Calculations on 3C-SiC with r²SCAN (remark: doubtful: it includes the strain energy of another functional's geometry) yield an energy relative to the P63mc phase of 0.22 meV per atom. Calculations on orthorhombic CdSn2ZnO4 (Imm2) with DFT-LDA yield a theoretical bandgap of 1.12 eV. With GGA-PBE, we obtain for Hf3ZrO8 (Pmm2) (-1.6% biaxial strain in the (001) plane) an E_strained − E_unstrained of 10.81 meV per atom and an average in-plane stress (tensile positive) of -9.405 GPa. Measurements on unstrained SiO2 (quartz, P3121) find a band gap of 9.0 eV (approximate). Calculations on quartz (SiO2) (P3_121) (-1% biaxial strain in the (0001) plane) with GGA-PBEsol yield a theoretical bandgap of 5.74 eV. With TPSS, we obtain for cubic NaBaTiBiO6 (F-43m) (remark: doubtful: it includes the strain energy of another functional's geometry) a formation energy of -2.11 eV atom⁻¹. With PET-OMat-S (machine-learned potential), we obtain for Al5Sb3Bi2 (R3m) a formation energy of -0.04 eV atom⁻¹. With PBE+D3(BJ), we obtain for trigonal InGa2As2Sb (P3m1) (-2.4% uniaxial strain along [1-100]) an E_strained − E_unstrained of 3.837 meV per atom and a stress along the uniaxial loading direction (positive for tension) of -1.851 GPa. Calculations on a sheet of VSe2 (+2.4% biaxial strain in its plane) with r²SCAN (remark: not the ground state; doubtful) yield a total magnetic moment per atom of 0.36 μB per atom. Calculations on trigonal ScGe2SbS5 (P3m1) with rev-vdW-DF2 yield a volumetric mass density of 4.079 g/cm^3, a mean nearest-neighbour (NN) spacing of 2.627 Å, an a of 3.808 Å, a unit cell dimension c of 15.31 Å and an average distance from the S site to its first coordination shell of 2.705 Å. Calculations on orthorhombic Au3Bi (Pmmn) with LAK yield an electronic density of states near the Fermi level (within about 0.2 eV) of 0.374 states/eV per atom. With GGA-PBE, we obtain for CdZnTe2 (R3m) (+2% biaxial strain in the (0001) plane, other dimensions held) (remark: without LO-TO splitting) an ω_max(Γ) of 157 cm^-1. When CdCr2S4 (Fd-3m) is measured, the ordered moment is 3 μB (normal cubic spinel, single crystal, for Cr, 2 K, SQUID magnetometry). Calculations on spinel CdCr2S4 (Fd-3m) with r²SCAN yield a maximum local spin moment of 3.073 Bohr magnetons. In the lab, HfC (Fm-3m) shows a density of 12.7 g/cm³ (ceramic, 298 K). With GGA-PBE, we obtain for HfC (P63/mmc) a volumetric mass density of 10.60 g/cm^3, a mean nearest-neighbour (NN) spacing of 2.225 Å, an a of 3.855 Å, a unit cell dimension c of 4.637 Å and an average Hf-site bond length (4 nearest neighbors) of 2.249 Å. With rev-vdW-DF2, we obtain for trigonal MgGe2SnTe5 (P3m1) (-1.5% uniaxial strain along [0001]) an a of 4.281 Å, a unit cell dimension c of 16.08 Å, a volumetric mass density of 6.027 g/cm^3, a mean nearest-neighbour (NN) spacing of 2.935 Å, a shortest Te nearest-neighbour distance of 2.828 Å and a d_max from Te to its first coordination shell of 3.239 Å. With PET-OMAD-S (machine-learned potential), we obtain for hexagonal TaTiN2 (P-6) a shear modulus (VRH average) of 151.5 GPa, an E_VRH of 383.1 GPa, a second-order elastic constant C11 of 439.7 GPa, a second-order elastic constant C12 of 203.9 GPa, a second-order elastic constant C13 of 139.7 GPa and a second-order elastic constant C33 of 594.1 GPa. With GGA-PBE, we obtain for cubic Ni3ZnO4 (Pm-3n) a formation energy of -0.86 eV atom⁻¹. With GGA-PBEsol, we obtain for rhombohedral Sc4RuZnGa2 (R-3m) (-2.25% uniaxial strain along [0001]) an a of 4.644 Å, a unit cell dimension c of 22.09 Å, a volumetric mass density of 5.865 g/cm^3, a mean nearest-neighbour (NN) spacing of 2.734 Å, a shortest Sc nearest-neighbour distance of 2.693 Å and a d_max from Sc to its first coordination shell of 3.235 Å. With PET-OMAD-S (machine-learned potential), we obtain for tetragonal In4AlAsSb4 (P4mm) (remark: without LO-TO splitting) an ω_max(Γ) of 168 cm^-1. Calculations on WMoRuCo (Pmmm) with PET-OMat-S (machine-learned potential) yield a volume of 14.0 Å3/atom. With GGA-PBEsol, we obtain for tetragonal Ba2ZrPbO6 (P4/mmm) (+2.4% biaxial strain in the (001) plane) a volume of 15.6 Å3/atom. Calculations on hexagonal InN (-3% biaxial strain in the (10-10) plane) with GFN1-xTB (tight binding) yield an E_strained − E_unstrained of 12.70 meV per atom and an average in-plane stress (tensile positive) of -3.959 GPa. With DFT-LDA, we obtain for cubic TiSi2 (Fm-3m) a total magnetic moment per atom of 0.00 μB per atom. Measurements on HfO2 (P21/c) find a band gap of 5.9 eV. Calculations on anatase HfO2 (I4_1/amd) with GW (G₀W₀@PBE) yield a theoretical bandgap of 6.28 eV. With r²SCAN, we obtain for tetragonal ScGaP2O8 (P-4) (+2% biaxial strain in the (001) plane, other dimensions held) an E_strained − E_unstrained of 1.371 meV per atom and an average in-plane stress (tensile positive) of 0.634 GPa. With LDA (VWN), we obtain for SrCd (Pm-3m) an electronic density of states near the Fermi level (within about 0.2 eV) of 0.676 states/eV per atom and an average Fermi velocity of 5.785 10⁵ m/s. Measurements on GeSe (Pnma) find a smallest direct gap of 1.15 eV (single crystal, room-temperature absorption). With GW (G₀W₀@PBE), we obtain for rhombohedral GeSe (remark: doubtful: the step to a band edge, which was taken from another method's bands, may not hold here) a theoretical direct gap Eg,dir of 0.227 eV. With GGA-PBE, we obtain for tetragonal CoIn3 (P4_2/mnm) an electronic density of states near the Fermi level (within about 0.4 eV) of 0.482 states/eV per atom. Experiment gives BaPd2As2 (I4/mmm) a = 4.486, c = 10.315 Å (high-temperature form, ThCr2Si2 type). Calculations on ThCr2Si2-type BaPd2As2 (I4/mmm) with GGA-PBEsol yield an a of 4.454 Å, a unit cell dimension c of 10.46 Å, a volumetric mass density of 8.007 g/cm^3, a mean nearest-neighbour (NN) spacing of 2.730 Å and a shortest As nearest-neighbour distance of 2.554 Å. Calculations on rhombohedral ZnGeN2 (R3m) with PBE+D3(BJ) yield a second-order elastic constant C44 of 67.97 GPa. Calculations on monoclinic Ge2BiSbTe5 (Cm) (-2.25% biaxial strain in the (001) plane) with PET-MAD-S 1.6 (machine-learned potential) yield a volume of 31.6 Å3/atom. With HSE06@PBE, we obtain for rhombohedral SnAl2SiO6 (R3) a theoretical bandgap of 3.03 eV. Calculations on MgCdZn2O4 (P3m1) with HSE06@PBE yield a theoretical bandgap of 1.91 eV.